Task: estimate the MEAM (force field) result for MnCo3Ni intermetallic (R3m, rhombohedral).
Answer: mean atomic volume 11 Å3/atom

Q: What does PET-MAD-S 1.6 (machine-learned potential) give for Pb4Zn2SeTe5 (Pm) (remark: without LO-TO splitting)?
A: The ω_max(Γ) is 216 cm-1.

Task: estimate the DFT-PBE result for ZnSiO3 (C2/m) (-2.4% biaxial strain in the (010) plane).
Answer: a-axis length 12.02 Å, cell parameter along the b axis 2.900 Å, c-axis lattice parameter 5.681 Å, mass density 4.928 g cm⁻³, mean nearest-neighbour (NN) spacing 1.763 Å and shortest Zn nearest-neighbour distance 1.902 Å
In experiments on unstrained ZnSiO3 (ilmenite, R-3), the density is 5.253 g/cm³ (X-ray density, powder X-ray diffraction).

Task: estimate the DFT-PBEsol result for TaRuCoAl (P4mm) (at 6 GPa) (remark: without LO-TO splitting).
Answer: ω_max(Γ) 390 cm-1

Q: What does CHGNet 0.3.0 (machine-learned potential) give for a two-dimensional crystal of SnSSe (-1% in-plane biaxial strain) (remark: without LO-TO splitting)?
A: The ω_max(Γ) is 243 cm-1.

Q: What does WC give for zinc-blende AlAs (F-43m) (+1% biaxial strain in the (001) plane) (remark: without LO-TO splitting)?
A: The ω_max(Γ) is 350 cm-1.
In experiments on unstrained AlAs (zinc blende, F-43m), the highest zone-centre phonon is 363 cm⁻¹ (Raman).

Q: What does DFT (r2SCAN) give for the cadmium indium gallium sulfide CdInGaS4 (P222, orthorhombic) (fixed CdInGaSe4 cell)?
A: The mean nearest-neighbour (NN) spacing is 2.411 Å and the average distance from the S site to its 3 nearest neighbors is 2.503 Å.

Q: What does DFT-PBEsol give for the zirconium hafnium silicide ZrHfSi2 (Pmmm, orthorhombic)?
A: The theoretical bandgap is 0.0 eV.

Task: estimate the DFT-PBE result for the niobium tungsten sulfide NbWS4 (P-6m2, hexagonal).
Answer: N(E) within ~0.2 eV of EF 0.415 states/eV per atom

Task: estimate the DFT-PBEsol result for Sn2KAsBr2 (P-6m2, hexagonal) (+1.2% shear deformation between [0001] and [11-20]).
Answer: mean nearest-neighbour (NN) spacing 3.053 Å, shortest Sn nearest-neighbour distance 2.930 Å and maximum first-shell bond length around tin 3.354 Å

Task: estimate the MACE-MPA-0 (machine-learned potential) result for Co3W3Ge2Si (P-6, hexagonal).
Answer: mean atomic volume 13 Å3/atom

Q: What does DFT (LDA) give for the titanium nitride TiN (fixed HfN cell)?
A: The C44 is 139.9 GPa, the Poisson's ratio (Voigt–Reuss–Hill average) is 0.143, the aggregate compressional wave velocity VP is 7.619 km s⁻¹, the S-wave velocity of the polycrystalline material is 4.918 km s⁻¹ and the ΘD (elastic) is 720.0 K.
In experiments on unstrained TiN (B1, Fm-3m), the Debye temperature is 636 K (calorimetric, computed per mole of metal atoms only, low-temperature specific heat). In experiments on unstrained TiN (Fm-3m), the Poisson's ratio is 0.222 (ceramic, hot isostatically pressed at 180 MPa, about 99.3% dense, vibrating discs), the longitudinal speed of sound is 9.4 km/s (Brillouin scattering) and the transverse speed of sound is 5.72 km/s (Brillouin scattering). In experiments on unstrained TiN (cubic, Fm-3m), the C44 is 163 GPa.

Task: estimate the DFT-PBEsol result for SC16 CuBr (under an applied pressure of 2 GPa).
Answer: mean atomic volume 19 Å3/atom
When CuBr (F-43m) at ambient pressure is measured, the volume is 23.09 Å³/atom (diffraction).

Q: What does DFT-PBE give for PdNi6AgIn4 intermetallic (Pmm2, orthorhombic) (under biaxial strain of +2.25% in the (001) plane)?
A: The mean atomic volume is 17 Å3/atom.

Q: What does DFT (LDA) give for B2 MgAu (Pm-3m)?
A: The bulk modulus B0 is 103 GPa.

Task: estimate the DFT (LDA) result for the scandium lead tin oxide Sc2PbSnO6 (R-3, rhombohedral).
Answer: mean atomic volume 14 Å3/atom

Q: What does DFT-PBEsol give for ReSnS3Se (P3m1, trigonal) (remark: doubtful: it includes the strain energy of another functional's geometry)?
A: The enthalpy of formation is -0.2 eV per atom.

Q: What does SevenNet-l3i5 (machine-learned potential) give for the aluminum oxide Al2O3 (P-4m2, tetragonal)?
A: The mean atomic volume is 10 Å3/atom.
Experiment gives Al2O3 (R-3c) a volume of 8.47 Å³/atom (300 K, diffraction).

Q: What does HSE06@PBE give for ZnY2Se4 spinel?
A: The theoretical minimum direct energy gap is 1.064 eV.

Q: What does PET-OMAD-S (machine-learned potential) give for In6CrO12 (R-3)?
A: The lowest optical phonon frequency at Γ (imaginary shown as negative) is -167.8 cm-1.

Task: estimate the DFT-PBEsol result for Ba2Sn3 intermetallic (Immm, orthorhombic) (under biaxial strain of +0.8% in the (010) plane).
Answer: maximum first-shell bond length around barium 4.294 Å and (010) out-of-plane strain -0.673 %

Task: estimate the DFT-PBE result for Sn2SeTe (R-3m, rhombohedral) (under an applied pressure of 6 GPa).
Answer: mean atomic volume 27 Å3/atom

Task: estimate the DFT (r2SCAN) result for a two-dimensional crystal of zinc tin bromide ZnSnBr6.
Answer: conduction band minimum below the vacuum level 5.2 eV

Q: What does WC give for TiSiO4 (Cmmm, orthorhombic)?
A: The average electron effective mass is 0.82 m_e.